Calculations on WS₂ (P31m) with HSE06, on the structure from r2SCAN+rVV10, of the electrons alone, at long wavelengths yield an optical birefringence from the HSE06 hybrid functional of 2.076 and a n (HSE06) of 3.990. Experiment gives WS2 (P63/mmc) a size of the birefringence of 1.31 (roughly, optically negative, for light of 1,550 nm, by spectroscopic ellipsometry, on exfoliated multilayer flakes). Experiment gives WS2 (layered, uniaxial, P63/mmc) a refractive index of 2.44 (at 1550 nm, along c, spectroscopic ellipsometry).
Calculations on Sr₂AlTaN₄ (I4̄) with HSE06 hybrid DFT yield a formation energy per atom of -1.2 eV/atom.
With r2SCAN meta-GGA, we obtain for LiBa3CeMgCd4As7 (R3m) a magnetic moment per atom of 0.0 Bohr magnetons per atom.
With DFT (PBEsol), we obtain for Zr₂NbC₂N (Immm) a formation energy per atom of -1.1 eV/atom.
Calculations on YScTe₂Se₂ (P1̄) (temperature: 600, bands: hse06, carriers: electrons, doping: 19) with strained cells' stresses (r2SCAN) yield a longitudinal elastic constant cl (input to AMSET) of 77 GPa.
With r2SCAN+rVV10, harmonic, we obtain for As₂SeS₂ (Pmn2₁) a r2SCAN-calculated lowest optical vibrational frequency at Γ (minus sign for imaginary modes) of 39 1/cm, a r2SCAN frequency of the highest-lying Γ phonon before the LO-TO correction of 381 1/cm, a lowest r2SCAN phonon frequency at zone-boundary points q = G/2 (negative if imaginary) of 13 1/cm, a wavenumber of the largest imaginary mode at the r²SCAN level (written as negative, 0 if absent) of 0 1/cm, a highest r2SCAN phonon frequency of 386 1/cm and an average phonon frequency (r2SCAN) of 189 1/cm.
With r2SCAN meta-GGA, we obtain for ErHg₂ (P6/mmm) (remark: 4f moments left out) a magnetic moment per atom of 0.0 Bohr magnetons per atom.
Calculations on Ba₂CuTeO₆ (C2/m) with r2SCAN+U yield a maximum on-site magnetic moment of 0.69 μB, a magnetisation μ0M of 0.00 T and a lowest energy among non-FM spin configurations, referenced to FM of -12 meV per magnetic atom.